Simulation summary

compound	symmetry	experimental value	method	remark	result
B1 LaSb	-	volume = 34.17 Å³/atom (diffraction)	vdW-DF-cx	-	atomic volume 33.8 Å³/atom
EuSe2	I4/mcm	saturation moment per atom = 2.333 μB (tetragonal, single crystal, in a saturating field, 2 K, isothermal magnetisation)	r²SCAN+D3	-	magnetic moment 2.33 Bohr magnetons per atom
Co2TiGa	Fm-3m	-	revPBE+D3	-	μ_spin(Co) 0.60 μB
lanthanum iron antimonide (LaFe4Sb12)	Im-3, cubic	-	hybrid DFT (HSE06)	-	enthalpy of formation -0.08 eV/atom
CeN	Fm-3m	volume = 15.73 Å³/atom (diffraction)	vdW-DF-cx	-	atomic volume 15.7 Å³/atom
monoclinic Bi3FeMo2O12	-	-	RPBE	-	μ_spin(Fe) 3.62 μB
rock-salt SrO	-	C44 = 56 GPa (NaCl type, single crystal, 298 K, adiabatic)	PBE+D3	-	C33 178 GPa; C44 53.8 GPa; C66 53.8 GPa
ruthenium vanadium silicide (Ru2VSi)	Fm-3m, cubic	-	BEEF-vdW	in its own antiferromagnetic order	magnetic moment 0.00 Bohr magnetons per atom
tetragonal scheelite BiVO4	I4_1/a, tetragonal	a = 5.147, c = 11.722 Å (tetragonal scheelite type)	DFT (PBEsol)	-	unit-cell edge length a 5.107 Å; c 11.575 Å
Na2In2GeS6	Cc	a = 12.165, b = 7.821, c = 12.236 Å (single crystal, 293 K, single-crystal X-ray diffraction, on the paper's own axes)	revTPSS	-	unit-cell edge length a 12.133 Å; b 8.041 Å; c 12.406 Å; β angle 108.27 deg
rock-salt ZrN	Fm-3m, cubic	shear modulus = 160 GPa, Young's modulus = 510 GPa (fcc), Poisson's ratio = 0.25, C11 = 471 GPa (rock salt), C12 = 88 GPa (rock salt)	revTPSS	-	effective isotropic shear modulus μ 155 GPa; effective isotropic Young modulus Y 388 GPa; isotropic Poisson ratio ν 0.253; C11 573 GPa; C12 106 GPa; C13 106 GPa
strontium iron arsenide (SrFe2As2)	I4/mmm, tetragonal	volume = 19.04 Å³/atom (diffraction)	B3LYP	-	atomic volume 21.6 Å³/atom
In1 K1 O6 Te2	Pnma, orthorhombic	-	revPBE+D3	-	calculated band-gap energy 2.89 eV
B1 PbS	-	refractive index = 4.1	DFT (PBE)	of the electrons alone, at long wavelengths	index of refraction (n) 3.98; birefringence Δn 0.000
barium manganese phosphide (BaMn2P2)	I4/mmm, tetragonal	-	B3LYP	-	effective isotropic shear modulus μ 26.0 GPa; effective isotropic Young modulus Y 66.1 GPa; isotropic Poisson ratio ν 0.271; C11 116 GPa; C12 9.5 GPa; C13 24.6 GPa
lawrencite (FeCl2)	R-3m, rhombohedral	ordered moment = 4.5 μB (CdCl2 type, for Fe, extrapolated to 0 K)	DFT (PBE)	-	μ_spin(Fe) 3.49 μB